Calculated properties

1. VPtS2Se2 in C2/m, +2% uniaxial strain along [001]: PBE+D3(BJ) calculated band gap E_g 0.00 eV
2. B20 RuGe in P213: optB88-vdW (remark: doubtful: the gap is so narrow that the bands may be crossed or inverted) calculated band gap E_g 0.14 eV [observed: band gap = 0.15 eV (B20 cubic, ceramic, electrical resistivity)]
3. monoclinic La4N3F3 in P2/m, -4.5% biaxial strain in the (001) plane, other dimensions held: HSEsol calculated band gap E_g 1.71 eV
4. monoclinic AlGa2N3 (aluminum gallium nitride) in Cc, -1.5% uniaxial strain along [100]: PBE0@PBE calculated band gap E_g 4.47 eV [observed: AlGa2N3 (alloy, P63mc): band gap = 4.09 eV (film, photoluminescence peak)]
5. Pb2ZrTiO6 in I4mm: LAK calculated band gap E_g 2.84 eV
6. orthorhombic WCrGe2Si2 in Amm2: PW91 calculated band gap E_g 0.00 eV
7. LiZn2O3 in C2/c, on the lattice of LiMn2O3: r2SCAN meta-GGA calculated band gap E_g 0.00 eV
8. monoclinic Li4Cl3Br in C2/m, -1.2% biaxial strain in the (010) plane: PBE0@PBE calculated band gap E_g 7.77 eV
9. trigonal In2SSe2 in P3m1, at 3 GPa: PBE+D3(BJ) calculated band gap E_g 0.00 eV
10. HfV3N4 in P4/mmm, on the lattice of HfTi3N4: optB88-vdW (remark: doubtful) calculated band gap E_g 0.00 eV
11. tetragonal Ca5Cl2Br8 in P4/n: HSE06@PBE calculated band gap E_g 5.83 eV
12. monoclinic Bi3SbSeTe5 in Cm, +1% biaxial strain in the (100) plane: PBE+D3 (remark: doubtful: the gap is so narrow that the bands may be crossed or inverted) calculated band gap E_g 0.09 eV
13. tetragonal Ca3Hf3Ge2C2 in P-4m2: WC calculated band gap E_g 0.00 eV
14. orthorhombic ZnInAlO4 (zinc indium aluminum oxide) in Imma, -4.5% uniaxial strain along [010], other dimensions held: HSE03 calculated band gap E_g 3.93 eV
15. hexagonal ZrPt6Si6 (zirconium platinum silicide) in P6/mmm: r2SCAN meta-GGA calculated band gap E_g 0.00 eV
16. 4H-zinc sulfide, +2.4% biaxial strain in the (0001) plane: DFT (PBE) calculated band gap E_g 1.83 eV [observed: unstrained ZnS (4H, P63mc): band gap = 3.85 eV]
17. PbSb2Te4, sheet: HSE06 hybrid DFT calculated band gap E_g 1.15 eV
18. Zn3SeTe2 in Cmc21: GLLB-SC calculated band gap E_g 1.65 eV
19. tungsten disulfide (WS2), sheet, +1% uniaxial strain in its plane, at right angles to a shortest lattice vector: HSE06@PBE calculated band gap E_g 2.42 eV
20. Na4RuPtSb4 in C2/m, +2.25% uniaxial strain along [010], other dimensions held: r2SCAN meta-GGA calculated band gap E_g 0.00 eV
21. NbWMoSi6 in Fmm2, +2.4% biaxial strain in the (001) plane: DFT (PBE) calculated band gap E_g 0.00 eV
22. alpha-strontium disilicide: revTPSS calculated band gap E_g 0.00 eV [observed: band gap = 0.04 eV (SrSi2 type, thermal gap from carrier density at 180-300 K, Hall carrier density)]
23. SnGeS2, sheet, on the lattice of SnGeSe2: GLLB-SC calculated band gap E_g 2.57 eV
24. tetragonal europium orthovanadate (EuVO4) in I4_1/amd: r2SCAN meta-GGA calculated band gap E_g 0.00 eV